Computed values

crystal & space group & system & functional & remark & result & experiment \\
\hline
tetragonal MgNOY & P4/mmm, No. 123 & - & TM & - & formation energy per atom -2.2 eV atom⁻¹ & - \\
orthorhombic ScY2 & Cmcm, No. 63 & - & HISS & - & computed band gap 0.0 eV & - \\
cubic Ag3LiO2 & Pn-3m, No. 224 & - & GGA-PBEsol & - & volume per atom 14 Å3/atom & Ag3LiO2 (Ibam): volume 14.10 Å³/atom (diffraction) \\
HfZrNiS4 & Cm & - & r²SCAN & - & lowest zone-centre optic mode frequency (negative when imaginary) 94.68 cm⁻¹ & - \\
cubic NiP4Rh3Ru4 & P-43m, No. 215 & - & r²SCAN & - & mass per unit volume 9.063 g/cm³; nearest-neighbor distance averaged over all atoms 2.367 Å; unit-cell parameter a 5.475 Å; mean Rh-site bond distance (CN = 4) 2.374 Å & - \\
hexagonal AgAs2Ba2Cu & P-6m2, No. 187 & - & r2SCAN+SOC & doubtful: the gap is so narrow that the bands may be crossed or inverted & computed band gap 0.1 eV & - \\
NaNCO & R3m & - & RPA@r2SCAN & - & formation energy per atom -1.0 eV atom⁻¹ & formation enthalpy -405 kJ/mol (298.15 K, critically evaluated thermochemical data) \\
cubic Al2Co & Fm-3m, No. 225 & on the lattice of PtAl2 & GGA-PBEsol & - & density of states within about 0.2 eV of the Fermi energy 0.722 states/eV per atom; Fermi velocity averaged over the Fermi surface 5.121 10⁵ m/s; largest atomic spin magnetic moment 0.000 μ_B & - \\
orthorhombic AlCuPt2 & Pmmm, No. 47 & - & MS-B86bl & - & formation energy per atom -0.7 eV atom⁻¹ & - \\
tetragonal CrTa4 & I4/m, No. 87 & - & PET-OMat-S (machine-learned potential) & without LO-TO splitting & ω_max(Γ) 206 cm⁻¹ & - \\
tetragonal S4SnZn2 & I-42m, No. 121 & - & GW (G0W0@HSE06) & - & computed band gap 3.5 eV & - \\
orthorhombic ordered Ga0.375Al0.625 & Cmmm, No. 65 & - & r²SCAN & - & volume per atom 16 Å3/atom & - \\
Zn3MoN4 & I-42m & - & LDA & - & lowest zone-centre optic mode frequency (negative when imaginary) 144.9 cm⁻¹ & - \\
hexagonal GaLaPd & P-6m2, No. 187 & - & BEEF-vdW & - & density of states within about 0.2 eV of the Fermi energy 0.849 states/eV per atom; Fermi velocity averaged over the Fermi surface 4.211 10⁵ m/s & - \\
tetragonal InBi (indium monobismuthide) & P4/nmm, No. 129 & - & LDA & - & volume per atom 29 Å3/atom & volume 29.88 Å³/atom (diffraction) \\
tetragonal Ca2CdO6W & I4/m, No. 87 & at 6 GPa & GGA-PBEsol & without LO-TO splitting & ω_max(Γ) 874 cm⁻¹ & - \\